DFT results

At the Boltzmann equation in PET-OMat, on a structure that the potential relaxed and DFT didn't level, monoclinic CaCrFKO4 (space group P2_1/c, monoclinic) (temperature: 300) shows a relative weight of the Wigner coherence term in κ_lat at 300 K (BTE with an ML interatomic potential) of 48.63 %, a fraction of the scattering of heat-carrying phonons arising from four-phonon (4ph) processes at 300 K in a Boltzmann transport calculation with a machine learning interatomic potential (MLIP) of 23.1 %, a Λ_50 at 300 K (phonon BTE, MLIP) of 5.5 nm, a MLIP lattice thermal conductivity in the a direction at 300 K from the phonon BTE of 0.59 W/(m K), a κ_L along b at 300 K (BTE, MLIP) of 0.78 W/(m K) and a lattice thermal conductivity along [001] at 300 K obtained by solving the BTE with MLIP force constants of 0.91 W/(m K).

At the Boltzmann equation in PET-MAD, on a structure that the potential relaxed and DFT didn't level, calcite-type AlBO3 (temperature: 300) shows a relative weight of the Wigner coherence term in κ_lat at 300 K (BTE with an ML interatomic potential) of 1.27 %, a fraction of the scattering of heat-carrying phonons arising from four-phonon (4ph) processes at 300 K in a Boltzmann transport calculation with a machine learning interatomic potential (MLIP) of 3.6 %, a Λ_50 at 300 K (phonon BTE, MLIP) of 36.2 nm, a MLIP lattice thermal conductivity in the a direction at 300 K from the phonon BTE of 40.89 W/(m K), a κ_L along b at 300 K (BTE, MLIP) of 40.89 W/(m K) and a lattice thermal conductivity along [001] at 300 K obtained by solving the BTE with MLIP force constants of 39.71 W/(m K).

According to Boltzmann equation in PET-MAD, on a structure that the potential relaxed and DFT didn't, monoclinic AgCs2In3Te6 (space group C2/c, monoclinic) (temperature: 300) has a relative weight of the Wigner coherence term in κ_lat at 300 K (BTE with an ML interatomic potential) of 45.88 %, a fraction of the scattering of heat-carrying phonons arising from four-phonon (4ph) processes at 300 K in a Boltzmann transport calculation with a machine learning interatomic potential (MLIP) of 16.8 %, a Λ_50 at 300 K (phonon BTE, MLIP) of 24.0 nm, a MLIP lattice thermal conductivity in the a direction at 300 K from the phonon BTE of 0.30 W/(m K), a κ_L along b at 300 K (BTE, MLIP) of 0.31 W/(m K) and a lattice thermal conductivity along [001] at 300 K obtained by solving the BTE with MLIP force constants of 0.20 W/(m K).

According to Boltzmann equation in PET-MAD, on a structure that the potential relaxed and DFT didn't, triclinic AsNbO5 (space group P-1, triclinic) (temperature: 300) has a relative weight of the Wigner coherence term in κ_lat at 300 K (BTE with an ML interatomic potential) of 2.00 %, a fraction of the scattering of heat-carrying phonons arising from four-phonon (4ph) processes at 300 K in a Boltzmann transport calculation with a machine learning interatomic potential (MLIP) of 2.0 %, a Λ_50 at 300 K (phonon BTE, MLIP) of 48.2 nm, a MLIP lattice thermal conductivity in the a direction at 300 K from the phonon BTE of 13.21 W/(m K), a κ_L along b at 300 K (BTE, MLIP) of 18.07 W/(m K) and a lattice thermal conductivity along [001] at 300 K obtained by solving the BTE with MLIP force constants of 11.78 W/(m K).

At the Boltzmann equation in PET-MAD, on a structure that the potential relaxed and DFT didn't level, tetragonal AgAlBe2Te4 (space group I-42m, tetragonal) (temperature: 300) shows a relative weight of the Wigner coherence term in κ_lat at 300 K (BTE with an ML interatomic potential) of 0.97 %, a fraction of the scattering of heat-carrying phonons arising from four-phonon (4ph) processes at 300 K in a Boltzmann transport calculation with a machine learning interatomic potential (MLIP) of 13.7 %, a Λ_50 at 300 K (phonon BTE, MLIP) of 132.9 nm, a MLIP lattice thermal conductivity in the a direction at 300 K from the phonon BTE of 6.98 W/(m K), a κ_L along b at 300 K (BTE, MLIP) of 6.98 W/(m K) and a lattice thermal conductivity along [001] at 300 K obtained by solving the BTE with MLIP force constants of 5.99 W/(m K).

According to Boltzmann equation in PET-MAD, on a structure that the potential relaxed and DFT didn't, La2Se3O10 (space group C2/c) (temperature: 300) has a relative weight of the Wigner coherence term in κ_lat at 300 K (BTE with an ML interatomic potential) of 23.34 %, a fraction of the scattering of heat-carrying phonons arising from four-phonon (4ph) processes at 300 K in a Boltzmann transport calculation with a machine learning interatomic potential (MLIP) of 4.5 %, a Λ_50 at 300 K (phonon BTE, MLIP) of 11.1 nm, a MLIP lattice thermal conductivity in the a direction at 300 K from the phonon BTE of 1.44 W/(m K), a κ_L along b at 300 K (BTE, MLIP) of 1.58 W/(m K) and a lattice thermal conductivity along [001] at 300 K obtained by solving the BTE with MLIP force constants of 1.37 W/(m K).

According to Boltzmann equation in PET-OMat, on a structure that the potential relaxed and DFT didn't, LiMnAlF6 (space group P42nm) (temperature: 300) has a relative weight of the Wigner coherence term in κ_lat at 300 K (BTE with an ML interatomic potential) of 26.00 %, a fraction of the scattering of heat-carrying phonons arising from four-phonon (4ph) processes at 300 K in a Boltzmann transport calculation with a machine learning interatomic potential (MLIP) of 12.5 %, a Λ_50 at 300 K (phonon BTE, MLIP) of 9.3 nm, a MLIP lattice thermal conductivity in the a direction at 300 K from the phonon BTE of 2.46 W/(m K), a κ_L along b at 300 K (BTE, MLIP) of 2.46 W/(m K) and a lattice thermal conductivity along [001] at 300 K obtained by solving the BTE with MLIP force constants of 2.05 W/(m K).

At the Boltzmann equation in PET-MAD, on a structure that the potential relaxed and DFT didn't level, tetragonal Ru2Te2TiZr (space group P-4m2, tetragonal) (temperature: 300) shows a relative weight of the Wigner coherence term in κ_lat at 300 K (BTE with an ML interatomic potential) of 1.00 %, a fraction of the scattering of heat-carrying phonons arising from four-phonon (4ph) processes at 300 K in a Boltzmann transport calculation with a machine learning interatomic potential (MLIP) of 4.0 %, a Λ_50 at 300 K (phonon BTE, MLIP) of 39.4 nm, a MLIP lattice thermal conductivity in the a direction at 300 K from the phonon BTE of 11.89 W/(m K), a κ_L along b at 300 K (BTE, MLIP) of 11.89 W/(m K) and a lattice thermal conductivity along [001] at 300 K obtained by solving the BTE with MLIP force constants of 9.53 W/(m K).

At the Boltzmann equation in PET-MAD, on a structure that the potential relaxed and DFT didn't level, orthorhombic CaCdSb2Sr (space group Cmc2_1, orthorhombic) (temperature: 300) shows a relative weight of the Wigner coherence term in κ_lat at 300 K (BTE with an ML interatomic potential) of 13.84 %, a fraction of the scattering of heat-carrying phonons arising from four-phonon (4ph) processes at 300 K in a Boltzmann transport calculation with a machine learning interatomic potential (MLIP) of 8.3 %, a Λ_50 at 300 K (phonon BTE, MLIP) of 15.4 nm, a MLIP lattice thermal conductivity in the a direction at 300 K from the phonon BTE of 1.28 W/(m K), a κ_L along b at 300 K (BTE, MLIP) of 0.75 W/(m K) and a lattice thermal conductivity along [001] at 300 K obtained by solving the BTE with MLIP force constants of 0.84 W/(m K).

According to Boltzmann equation in PET-MAD, on a structure that the potential relaxed and DFT didn't, triclinic GaN4O2PSi2 (space group P1, triclinic) (temperature: 300) has a relative weight of the Wigner coherence term in κ_lat at 300 K (BTE with an ML interatomic potential) of 0.38 %, a fraction of the scattering of heat-carrying phonons arising from four-phonon (4ph) processes at 300 K in a Boltzmann transport calculation with a machine learning interatomic potential (MLIP) of 6.1 %, a Λ_50 at 300 K (phonon BTE, MLIP) of 153.8 nm, a MLIP lattice thermal conductivity in the a direction at 300 K from the phonon BTE of 33.74 W/(m K), a κ_L along b at 300 K (BTE, MLIP) of 27.46 W/(m K) and a lattice thermal conductivity along [001] at 300 K obtained by solving the BTE with MLIP force constants of 32.55 W/(m K).

At the Boltzmann equation in PET-MAD, on a structure that the potential relaxed and DFT didn't level, BaPbAl4O8 (space group Pm) (temperature: 300) shows a relative weight of the Wigner coherence term in κ_lat at 300 K (BTE with an ML interatomic potential) of 41.95 %, a fraction of the scattering of heat-carrying phonons arising from four-phonon (4ph) processes at 300 K in a Boltzmann transport calculation with a machine learning interatomic potential (MLIP) of 14.5 %, a Λ_50 at 300 K (phonon BTE, MLIP) of 1.5 nm, a MLIP lattice thermal conductivity in the a direction at 300 K from the phonon BTE of 1.48 W/(m K), a κ_L along b at 300 K (BTE, MLIP) of 1.90 W/(m K) and a lattice thermal conductivity along [001] at 300 K obtained by solving the BTE with MLIP force constants of 1.31 W/(m K).

According to Boltzmann equation in PET-MAD, on a structure that the potential relaxed and DFT didn't, tetragonal O2Sn (space group P4_2/mnm, tetragonal) (temperature: 300) has a relative weight of the Wigner coherence term in κ_lat at 300 K (BTE with an ML interatomic potential) of 0.38 %, a fraction of the scattering of heat-carrying phonons arising from four-phonon (4ph) processes at 300 K in a Boltzmann transport calculation with a machine learning interatomic potential (MLIP) of 4.5 %, a Λ_50 at 300 K (phonon BTE, MLIP) of 67.6 nm, a MLIP lattice thermal conductivity in the a direction at 300 K from the phonon BTE of 37.39 W/(m K), a κ_L along b at 300 K (BTE, MLIP) of 37.39 W/(m K) and a lattice thermal conductivity along [001] at 300 K obtained by solving the BTE with MLIP force constants of 59.56 W/(m K). Measurements on it find a thermal conductivity of 55 W/(m K) (rutile, in the basal plane) and a thermal conductivity of 98 W/(m K) (along c, 300 K).

At the Boltzmann equation in PET-MAD, on a structure that the potential relaxed and DFT didn't level, rhombohedral KO2Ti (space group R-3m, rhombohedral) (temperature: 300) shows a relative weight of the Wigner coherence term in κ_lat at 300 K (BTE with an ML interatomic potential) of 4.51 %, a fraction of the scattering of heat-carrying phonons arising from four-phonon (4ph) processes at 300 K in a Boltzmann transport calculation with a machine learning interatomic potential (MLIP) of 9.1 %, a Λ_50 at 300 K (phonon BTE, MLIP) of 22.5 nm, a MLIP lattice thermal conductivity in the a direction at 300 K from the phonon BTE of 7.08 W/(m K), a κ_L along b at 300 K (BTE, MLIP) of 7.08 W/(m K) and a lattice thermal conductivity along [001] at 300 K obtained by solving the BTE with MLIP force constants of 6.87 W/(m K).

According to Boltzmann equation in PET-MAD, on a structure that the potential relaxed and DFT didn't, tetragonal LuNi2SiSnV (space group P-4m2, tetragonal) (temperature: 300) has a relative weight of the Wigner coherence term in κ_lat at 300 K (BTE with an ML interatomic potential) of 1.09 %, a fraction of the scattering of heat-carrying phonons arising from four-phonon (4ph) processes at 300 K in a Boltzmann transport calculation with a machine learning interatomic potential (MLIP) of 2.7 %, a Λ_50 at 300 K (phonon BTE, MLIP) of 45.9 nm, a MLIP lattice thermal conductivity in the a direction at 300 K from the phonon BTE of 10.56 W/(m K), a κ_L along b at 300 K (BTE, MLIP) of 10.56 W/(m K) and a lattice thermal conductivity along [001] at 300 K obtained by solving the BTE with MLIP force constants of 8.84 W/(m K).

At the Boltzmann equation in PET-OMat, on a structure that the potential relaxed and DFT didn't level, rhombohedral Ge2MgNiO6 (space group R3, rhombohedral) (temperature: 300) shows a relative weight of the Wigner coherence term in κ_lat at 300 K (BTE with an ML interatomic potential) of 2.85 %, a fraction of the scattering of heat-carrying phonons arising from four-phonon (4ph) processes at 300 K in a Boltzmann transport calculation with a machine learning interatomic potential (MLIP) of 3.2 %, a Λ_50 at 300 K (phonon BTE, MLIP) of 57.1 nm, a MLIP lattice thermal conductivity in the a direction at 300 K from the phonon BTE of 12.21 W/(m K), a κ_L along b at 300 K (BTE, MLIP) of 12.21 W/(m K) and a lattice thermal conductivity along [001] at 300 K obtained by solving the BTE with MLIP force constants of 10.41 W/(m K).

According to Boltzmann equation in PET-MAD, on a structure that the potential relaxed and DFT didn't, MoGaGe2 (space group P42/mnm) (temperature: 300) has a relative weight of the Wigner coherence term in κ_lat at 300 K (BTE with an ML interatomic potential) of 7.69 %, a fraction of the scattering of heat-carrying phonons arising from four-phonon (4ph) processes at 300 K in a Boltzmann transport calculation with a machine learning interatomic potential (MLIP) of 6.0 %, a Λ_50 at 300 K (phonon BTE, MLIP) of 23.6 nm, a MLIP lattice thermal conductivity in the a direction at 300 K from the phonon BTE of 4.29 W/(m K), a κ_L along b at 300 K (BTE, MLIP) of 4.29 W/(m K) and a lattice thermal conductivity along [001] at 300 K obtained by solving the BTE with MLIP force constants of 3.96 W/(m K).

At the Boltzmann equation in PET-MAD, on a structure that the potential relaxed and DFT didn't level, Cu2Pt4SiB2S10 (space group P2221) (temperature: 300) shows a relative weight of the Wigner coherence term in κ_lat at 300 K (BTE with an ML interatomic potential) of 2.31 %, a fraction of the scattering of heat-carrying phonons arising from four-phonon (4ph) processes at 300 K in a Boltzmann transport calculation with a machine learning interatomic potential (MLIP) of 6.4 %, a Λ_50 at 300 K (phonon BTE, MLIP) of 133.9 nm, a MLIP lattice thermal conductivity in the a direction at 300 K from the phonon BTE of 15.43 W/(m K), a κ_L along b at 300 K (BTE, MLIP) of 4.83 W/(m K) and a lattice thermal conductivity along [001] at 300 K obtained by solving the BTE with MLIP force constants of 14.97 W/(m K).

According to Boltzmann equation in PET-MAD, on a structure that the potential relaxed and DFT didn't, cooperite (PtS) (temperature: 300) has a relative weight of the Wigner coherence term in κ_lat at 300 K (BTE with an ML interatomic potential) of 0.21 %, a fraction of the scattering of heat-carrying phonons arising from four-phonon (4ph) processes at 300 K in a Boltzmann transport calculation with a machine learning interatomic potential (MLIP) of 11.0 %, a Λ_50 at 300 K (phonon BTE, MLIP) of 152.9 nm, a MLIP lattice thermal conductivity in the a direction at 300 K from the phonon BTE of 62.40 W/(m K), a κ_L along b at 300 K (BTE, MLIP) of 62.40 W/(m K) and a lattice thermal conductivity along [001] at 300 K obtained by solving the BTE with MLIP force constants of 54.38 W/(m K).

At the Boltzmann equation in PET-MAD, on a structure that the potential relaxed and DFT didn't level, orthorhombic AuGaTe2 (space group Ibam, orthorhombic) (temperature: 300) shows a relative weight of the Wigner coherence term in κ_lat at 300 K (BTE with an ML interatomic potential) of 3.74 %, a fraction of the scattering of heat-carrying phonons arising from four-phonon (4ph) processes at 300 K in a Boltzmann transport calculation with a machine learning interatomic potential (MLIP) of 21.1 %, a Λ_50 at 300 K (phonon BTE, MLIP) of 12.6 nm, a MLIP lattice thermal conductivity in the a direction at 300 K from the phonon BTE of 1.76 W/(m K), a κ_L along b at 300 K (BTE, MLIP) of 0.32 W/(m K) and a lattice thermal conductivity along [001] at 300 K obtained by solving the BTE with MLIP force constants of 1.92 W/(m K).

At the Boltzmann equation in PET-MAD, on a structure that the potential relaxed and DFT didn't level, orthorhombic CaNb2O4 (space group Pbcm, orthorhombic) (temperature: 300) shows a relative weight of the Wigner coherence term in κ_lat at 300 K (BTE with an ML interatomic potential) of 1.68 %, a fraction of the scattering of heat-carrying phonons arising from four-phonon (4ph) processes at 300 K in a Boltzmann transport calculation with a machine learning interatomic potential (MLIP) of 4.4 %, a Λ_50 at 300 K (phonon BTE, MLIP) of 49.7 nm, a MLIP lattice thermal conductivity in the a direction at 300 K from the phonon BTE of 17.86 W/(m K), a κ_L along b at 300 K (BTE, MLIP) of 22.13 W/(m K) and a lattice thermal conductivity along [001] at 300 K obtained by solving the BTE with MLIP force constants of 6.84 W/(m K).

According to Boltzmann equation in PET-OMat, on a structure that the potential relaxed and DFT didn't, NiGeO3 (space group C2/c) (temperature: 300) has a relative weight of the Wigner coherence term in κ_lat at 300 K (BTE with an ML interatomic potential) of 3.80 %, a fraction of the scattering of heat-carrying phonons arising from four-phonon (4ph) processes at 300 K in a Boltzmann transport calculation with a machine learning interatomic potential (MLIP) of 3.7 %, a Λ_50 at 300 K (phonon BTE, MLIP) of 57.5 nm, a MLIP lattice thermal conductivity in the a direction at 300 K from the phonon BTE of 8.54 W/(m K), a κ_L along b at 300 K (BTE, MLIP) of 8.42 W/(m K) and a lattice thermal conductivity along [001] at 300 K obtained by solving the BTE with MLIP force constants of 13.19 W/(m K).

According to Boltzmann equation in PET-MAD, on a structure that the potential relaxed and DFT didn't, rhombohedral AgIn2NaSe4 (space group R-3m, rhombohedral) (temperature: 300) has a relative weight of the Wigner coherence term in κ_lat at 300 K (BTE with an ML interatomic potential) of 33.29 %, a fraction of the scattering of heat-carrying phonons arising from four-phonon (4ph) processes at 300 K in a Boltzmann transport calculation with a machine learning interatomic potential (MLIP) of 15.4 %, a Λ_50 at 300 K (phonon BTE, MLIP) of 2.3 nm, a MLIP lattice thermal conductivity in the a direction at 300 K from the phonon BTE of 1.10 W/(m K), a κ_L along b at 300 K (BTE, MLIP) of 1.10 W/(m K) and a lattice thermal conductivity along [001] at 300 K obtained by solving the BTE with MLIP force constants of 0.52 W/(m K).

At the Boltzmann equation in PET-MAD, on a structure that the potential relaxed and DFT didn't level, rhombohedral BGaO3 (space group R-3c, rhombohedral) (temperature: 300) shows a relative weight of the Wigner coherence term in κ_lat at 300 K (BTE with an ML interatomic potential) of 2.00 %, a fraction of the scattering of heat-carrying phonons arising from four-phonon (4ph) processes at 300 K in a Boltzmann transport calculation with a machine learning interatomic potential (MLIP) of 3.0 %, a Λ_50 at 300 K (phonon BTE, MLIP) of 29.7 nm, a MLIP lattice thermal conductivity in the a direction at 300 K from the phonon BTE of 14.95 W/(m K), a κ_L along b at 300 K (BTE, MLIP) of 14.95 W/(m K) and a lattice thermal conductivity along [001] at 300 K obtained by solving the BTE with MLIP force constants of 16.27 W/(m K).

According to Boltzmann equation in PET-MAD, on a structure that the potential relaxed and DFT didn't, orthorhombic AgInSeTe (space group Pmm2, orthorhombic) (temperature: 300) has a relative weight of the Wigner coherence term in κ_lat at 300 K (BTE with an ML interatomic potential) of 3.47 %, a fraction of the scattering of heat-carrying phonons arising from four-phonon (4ph) processes at 300 K in a Boltzmann transport calculation with a machine learning interatomic potential (MLIP) of 31.7 %, a Λ_50 at 300 K (phonon BTE, MLIP) of 28.8 nm, a MLIP lattice thermal conductivity in the a direction at 300 K from the phonon BTE of 1.92 W/(m K), a κ_L along b at 300 K (BTE, MLIP) of 1.83 W/(m K) and a lattice thermal conductivity along [001] at 300 K obtained by solving the BTE with MLIP force constants of 1.44 W/(m K).